Task: estimate the DFT-PBEsol result for tetragonal ScSbGe₂Te₂ (P4mm, tetragonal) (under biaxial strain of -0.5% in the (001) plane) (remark: doubtful).
Answer: mean density of states in a window of roughly ±0.2 eV centred on EF 0.475 states/eV per atom

Task: estimate the DFT-PBEsol result for chalcopyrite copper aluminum ditelluride (ε_[110] = -2.4%, uniaxial) (remark: without LO-TO splitting).
Answer: top zone-centre optical mode 330 cm^-1

Q: What does DFT-PBE give for cubic LiBaLaTeO₆ (F4̄3m, cubic) (pressure: 4 GPa)?
A: The me* is 0.89 m0.

Q: What does DFT-PBEsol give for tetragonal VCoB₂ (I4̄m2, tetragonal) (pressure: 2.5 GPa)?
A: The calculated energy gap is 0.00 eV.

Q: What does PBE0@PBE give for monoclinic ZnCd₂WN₄ (Pc, monoclinic)?
A: The calculated direct gap Eg,dir is 3.401 eV.

Task: estimate the DFT-PBEsol result for Sc2HfO5 (Cmc21) (-3.6% uniaxial strain along [100]) (remark: doubtful).
Answer: directionally averaged hole effective mass (harmonic mean) 1.181 m0

Task: estimate the DFT-PBE result for CaCd2P2 (P-3m1) (at 3 GPa).
Answer: me* 0.12 m0

Q: What does PET-OMAD-S (machine-learned potential) give for orthorhombic PtMgPb (Imma, orthorhombic)?
A: The ΔEf is -0.38 eV per atom.

Task: estimate the DFT-PBE result for tetragonal ZrOS (P4/nmm) (+2% biaxial strain in the (001) plane) (remark: without LO-TO splitting).
Answer: top zone-centre optical mode 525 cm^-1

Task: estimate the DFT-PBEsol result for a sheet of Zn3CdBr8.
Answer: electron affinity χ 3.53 eV

Task: estimate the revPBE result for Hf2V2Si3Ge (Pm).
Answer: mean density of states in a window of roughly ±0.2 eV centred on EF 0.549 states/eV per atom

Q: What does LAK give for monoclinic Lu₂TaNbO₈ (C2, monoclinic) (remark: doubtful: it includes the strain energy of another functional's geometry)?
A: The ΔEf is -3.52 eV per atom.

Task: estimate the DFT-r2SCAN result for hexagonal ScAu₂ (P6/mmm, hexagonal) (pressure: 3 GPa).
Answer: lowest zone-centre optic mode frequency (negative when imaginary) 47.73 cm^-1

Q: What does DFT-r2SCAN give for MoSiC2 (P3m1) (-1.5% biaxial strain in the (0001) plane)?
A: The a-axis lattice constant is 3.070 Å, the unit cell dimension c is 11.09 Å, the ρ_calc is 5.431 g cm⁻³, the mean nearest-neighbor separation is 1.923 Å, the d_min(Mo–first shell) is 1.993 Å and the longest Mo–X distance (X = first-shell neighbor) is 2.126 Å.

Q: What does DFT-PBE give for cubic Ga₃Li (Pm3̄m, cubic)?
A: The ΔEf is -0.19 eV per atom.

Task: estimate the MACE-MPA-0 (machine-learned potential) result for hexagonal HfNbC₂ (P6̄m2, hexagonal).
Answer: incompressibility 275 GPa

Task: estimate the DFT-PBEsol result for trigonal KAg₃O₂ (P3̄m1, trigonal).
Answer: calculated direct gap Eg,dir 1.367 eV

Task: estimate the DFT-PBEsol result for cubic iron (Im3̄m, cubic) (Fmmm input geometry).
Answer: atomic volume 10.9 Å3/atom
When Fe (Im-3m) is measured, the volume is 11.84 Å³/atom (diffraction).

Q: What does r2SCAN+rVV10 give for monoclinic Ge₃S₂Se₂Te₂ (C2/m, monoclinic)?
A: The mean density of states in a window of roughly ±0.2 eV centred on EF is 0.418 states/eV per atom.

Q: What does DFT-PBEsol give for Rb3NbO8 (I-42m) (on the lattice of K3NbO8)?
A: The ε(0) is 7.8.

Task: estimate the MACE-MPA-0 (machine-learned potential) result for triclinic TiGeSi₂N₄O₂ (P1, triclinic) (ε_[010] = -1.2%, uniaxial).
Answer: atomic volume 13.4 Å3/atom

Task: estimate the DFT-PBEsol result for tetragonal Al₂Cu (I4/mmm, tetragonal).
Answer: a-axis lattice constant 2.762 Å, unit cell dimension c 11.22 Å, ρ_calc 4.556 g cm⁻³, mean nearest-neighbor separation 2.607 Å, d_min(Al–first shell) 2.607 Å and longest Al–X distance (X = first-shell neighbor) 2.912 Å
Experiment gives it a = 4.04, c = 5.8 Å (θ', tetragonal, precipitate in Al-Li alloys). Experiment gives Al2Cu (θ, tetragonal, I4/mcm) a density of 4.34 g/cm³.

Task: estimate the DFT-PBE result for cubic zirconium silicate (F4̄3m, cubic) (remark: doubtful).
Answer: directionally averaged hole effective mass (harmonic mean) 2.077 m0

Task: estimate the DFT-PBE result for NiAs-type TiTe (P63/mmc) (remark: doubtful).
Answer: avg. Fermi velocity vF 2.047 10⁵ m/s